Simulation summary

CsNiO$_2$ (Cmcm) (antiferromagnetic order between adjacent (010) planes) was studied in r²SCAN, where its largest spin moment on one atom equals 0.632 μB and its energy relative to the ferromagnetic start equals 0.01 meV per Ni atom.

VMoF$_6$ (R$\bar{3}$) was studied in LDA, where its largest spin moment on one atom equals 2.241 μB.

Within r²SCAN, Cr$_4$AgHgSe$_8$ (F$\bar{4}$3m) (up-up-down-down antiferromagnetic order) is found to have a largest spin moment on one atom of 2.843 μB and an energy relative to the parallel start of 77.31 meV per Cr atom.

CaTiCl$_5$ (C2/c) was studied in HSE, where its largest spin moment on one atom equals 0.870 μB.

MgMn$_2$O$_4$ (Cmcm) was studied in HSE, where its largest spin moment on one atom equals 3.797 μB.

Within HSE, CsCrSO$_6$ (P312) is found to have a largest spin moment on one atom of 1.254 μB.

CdCrSi$_4$O$_{10}$ (P4/ncc) was studied in vdW-DF-cx, where its largest spin moment on one atom equals 3.653 μB.

OsS$_2$Br$_{12}$ (C2/m) was studied in HISS, where its largest spin moment on one atom equals 1.548 μB.

Within PBE+U, K$_6$TiV$_2$F$_{18}$ (P$\bar{3}$m1) is found to have a largest spin moment on one atom of 0.980 μB.

Within r²SCAN+D3(BJ), LiCoCl3 (Cmc21) (spins ferromagnetic) is found to have a largest spin moment on one atom of 2.577 μB.

U3O8 (P-62m) was studied in HSE, where its largest spin moment on one atom equals 0.590 μB.

FePO4 (I41/a) (at 6 GPa) was studied in GGA-PBEsol, where its largest spin moment on one atom equals 3.953 μB. As measured, FePO4 (Pnma) has an ordered moment of 4.15 μB (for Fe, at 2 K, by neutron diffraction, on a powder).

MoRuCo (P6$_3$/mmc) (constrained to the TaRuCo lattice) was studied in LDA, where its largest spin moment on one atom equals 0.000 μB.

Within HSE, YLuTi2O6 (#164) (using the YLuAl2O6 cell parameters) (remark: doubtful: a missing or small moment may come from starting with too little spin, or none) is found to have a largest spin moment on one atom of 0.000 μB.

Within HSE, CoGeO$_3$ (Cmcm) (constrained to the MnGeO$_3$ lattice) is found to have a largest spin moment on one atom of 2.723 μB. Experiment gives unstrained CoGeO3 (C2/c) an ordered moment of 2.86 μB (single crystal, for Co, 3 K, single-crystal neutron diffraction).

β-O (R-3m) (-1% biaxial strain in the (0001) plane) was studied in HSE06+D3, where its largest spin moment on one atom equals 0.831 μB, its energy relative to the unstrained cell equals 0.572 meV/atom and its mean in-plane stress, positive in tension equals -0.110 GPa.

CsRbMgCrH$_6$ (P3m1) (antiferromagnetic order between adjacent (10$\bar{1}$0) planes) was studied in TASK, where its largest spin moment on one atom equals 2.130 μB.

Ba$_2$PbMnO$_6$ (P$\bar{3}$m1) (parallel spin alignment) was studied in HSE (remark: doubtful: differences from other cells or methods may come from unequal k-meshes, smearings or other settings), where its largest spin moment on one atom equals 2.978 μB.

CoO (F$\bar{4}$3m) (up-up-down-down antiferromagnetic order) was studied in GGA-PBEsol (remark: doubtful), where its largest spin moment on one atom equals 1.774 μB. In experiments on CoO (rock salt, Fm-3m), the ordered moment is 3.8 μB (for Co).

CuZrF$_6$ (P$\bar{1}$) was studied in LDA (VWN), where its largest spin moment on one atom equals 0.000 μB.

spinel NiIn$_2$O$_4$ (antiferromagnetic order between adjacent (001) planes) was studied in MVS, where its largest spin moment on one atom equals 1.622 μB.

Within GGA-PBEsol, CrFeSi2 (Fm-3m) is found to have a largest spin moment on one atom of 0.823 μB.

Sr$_2$FeTaO$_6$ (Fm$\bar{3}$m) was studied in MS0, where its largest spin moment on one atom equals 4.171 μB.

Sr$_2$CrTaO$_6$ (I4/m) was studied in PBEsol+U (remark: not the ground state), where its largest spin moment on one atom equals 2.759 μB.